Crystal; Space group; Theory; Remark; Result; experimental value
WMoCrN3; R32; SevenNet-l3i5 (machine-learned potential); without LO-TO splitting; ω_max(Γ) 620 1/cm; -
orthorhombic NiGe; No. 62; PBEsol; -; "cell parameter a 5.298 Å; length of lattice vector b 3.460 Å; lattice constant c 5.726 Å; theoretical density 8.312 g/cm³; average nearest-neighbor distance 2.324 Å"; a = 5.381, b = 3.428, c = 5.811 Å (on the paper's own axes)
Ge4SSeTe2; No. 12; PET-OMat-S (machine-learned potential); -; lowest Γ-point phonon frequency excluding acoustic modes (imaginary reported as negative) -110.9 1/cm; -
Mg2Cd; Fm-3m; PBEsol; -; E_f 0.0 eV/atom; -